DFT results

## LiIrS₂ (space group P3̄m1, No. 164)
hybrid DFT (HSE06) results
V/N: 15.8 Å3/atom

## GeSiH₂F₆ (space group R3m, No. 160)
rev-vdW-DF2 results
V/N: 15.7 Å3/atom

## WF₃ (space group Pm3̄m, No. 221)
r2SCAN+U results
energy above the convex hull of competing phases: 32 meV/atom

## beta-tridymite-type BeF2 (space group P63/mmc)
DFT (r2SCAN) results
V/N: 15.1 Å3/atom
observed: BeF2 (P6222): volume = 12.43 Å³/atom (diffraction)

## SrPtSn (space group Pnma, No. 62)
DFT (r2SCAN) results
ρ_calc: 9.11 g/cm^3
energy of cohesion: 4.51 eV per atom
electronic density of states at the Fermi level N(E_F): 0.39 per eV per atom

## Cs₂AuBi (space group Cmcm, No. 63)
r2SCAN+rVV10 results
V/N: 42.6 Å3/atom

## MgCoNi (space group Cmcm, No. 63)
DFT (r2SCAN) results
highest magnetic moment on any atom: 1.84 Bohr magnetons
saturation magnetic polarisation J_s: 0.62 T
abs((N_↑ − N_↓)/(N_↑ + N_↓)) at E_F: 45 %
energy advantage of parallel spin alignment over the best alternative arrangement: 11 meV per magnetic atom

## NaSr₂TcO₆ (space group P2₁/c, No. 14)
DFT (r2SCAN) results
r2SCAN electronic dielectric constant: 4.51

## KAlO₂ (space group I4̄2d, No. 122)
hybrid DFT (HSE06) results
calculated direct band gap: 5.75 eV
ρ_calc: 2.81 g/cm^3
energy above the convex hull of competing phases: -143 meV/atom

## Zr₂Ni₂Sn (space group P4/mbm, No. 127)
DFT (r2SCAN) results
ρ_calc: 8.14 g/cm^3
energy above the convex hull of competing phases: 46 meV/atom
energy of cohesion: 5.38 eV per atom
electronic density of states at the Fermi level N(E_F): 0.46 per eV per atom

## tavorite-type Fe(SO₄)F (space group C2/c, No. 15)
DFT (r2SCAN) results
current spin polarization P (maximized over direction): 0.0 %
max. AM spin splitting: 0.00 eV
average AM spin splitting: 0.000 eV
energy by which the lowest altermagnetic ordering is favored over its best non-AM competitor: -3.0 meV per magnetic atom

## Na₄FeO₅ (space group P1̄, No. 2)
r2SCAN+U results
V/N: 11.5 Å3/atom

## LaMnO₃ (space group P2₁/c, No. 14)
r2SCAN+U results
ρ_calc: 6.59 g/cm^3
observed: LaMnO3 (orthorhombic perovskite, Pnma): density = 6.57 g/cm³ (0.02% Mn4+, from lattice constants)

## Zn₂PN₃ (space group Cmc2₁, No. 36)
a fit to the RPA's screening (on r2SCAN's bands) results
screening parameter: 1.47 Å⁻¹

## Cs3BiO3 (space group P213)
HSEsol results
formation enthalpy: -1.36 eV per atom

## Mn₂NiAuSb₂ (space group P4̄m2, No. 115), transition: Curie
r2SCAN linear response, Monte Carlo results
T_C from linear-response J_ij: 554 K

## Tl2LaF5 (space group P63/mmc)
DFT (PBE) results
ρ_calc: 6.30 g/cm^3
energy above the convex hull of competing phases: 45 meV/atom
energy of cohesion: 4.64 eV per atom

## VSe (space group P63/mmc)
hybrid DFT (HSE06) results
calculated VBM–CBM gap: 2.73 eV

## O3-NaTiO₂ (space group R3̄m, No. 166)
r2SCAN+U+rVV10 results
highest magnetic moment on any atom: 0.68 Bohr magnetons
saturation magnetic polarisation J_s: 0.00 T
energy advantage of parallel spin alignment over the best alternative arrangement: -17 meV per magnetic atom

## LiCo₂P (space group Fm3̄m, No. 225)
DFT (PBE) results
V/N: 9.7 Å3/atom

## LaSiP₃ (space group P2₁, No. 4)
DFT (r2SCAN) results
V/N: 22.2 Å3/atom

## Lu₄FeC₃ (space group Pm3̄m, No. 221)
DFT (r2SCAN) results
highest magnetic moment on any atom: 2.13 Bohr magnetons
saturation magnetic polarisation J_s: 0.26 T
abs((N_↑ − N_↓)/(N_↑ + N_↓)) at E_F: 37 %
energy advantage of parallel spin alignment over the best alternative arrangement: 167 meV per magnetic atom

## NaO (space group P6̄2m, No. 189)
DFT (PBE) results
ρ_calc: 2.52 g/cm^3
energy above the convex hull of competing phases: -57 meV/atom
energy of cohesion: 3.16 eV per atom
observed: density = 2.55 g/cm³ (hexagonal)

## NbPtAl (space group Cmcm, No. 63)
DFT (r2SCAN) results
ρ_calc: 11.13 g/cm^3
electronic density of states at the Fermi level N(E_F): 0.60 per eV per atom

## Ba₂TeCl₃ (space group I4/mmm, No. 139)
r2SCAN+rVV10 results
formation enthalpy: -2.56 eV per atom

## La₂CeNiO₆ (space group P4/mmm, No. 123)
DFT (PBE) results
highest magnetic moment on any atom: 0.72 Bohr magnetons
saturation magnetic polarisation J_s: 0.07 T
abs((N_↑ − N_↓)/(N_↑ + N_↓)) at E_F: 69 %
energy advantage of parallel spin alignment over the best alternative arrangement: 0.0 meV per magnetic atom

## K₃ScO₂I₂ (space group P1̄, No. 2)
DFT (r2SCAN) results
ρ_calc: 2.99 g/cm^3
energy of cohesion: 4.15 eV per atom

## Cd₃As₂ (space group P4₂/nmc, No. 137)
hybrid DFT (HSE06) results
calculated VBM–CBM gap: 0.00 eV
observed: Cd3As2 (I41/acd): optical gap = 0.2 eV (5 K, infrared reflectivity)

## CsSc(SeO4)2 (space group P-3m1)
hybrid DFT (HSE06) results
V/N: 19.4 Å3/atom

## beta-PtO₂
DFT (r2SCAN) results
formation enthalpy: -0.62 eV per atom
observed: PtO2 (phase not stated): formation enthalpy = -133.98 kJ/mol (298 K)

## MgZrCl₆ (space group P3̄1m, No. 162)
DFT (PBE) results
V/N: 27.9 Å3/atom

## C₃H₄O₂Se (space group P1, No. 1)
r2SCAN+D4 results
net magnetization: 0.00 μB per atom